We ran r2SCAN+U on hexagonal WO3 in P63cm and found that its energy of formation is -2.2 eV/atom. Experiment gives WO3 (P21/c) a formation enthalpy of -842.9 kJ/mol.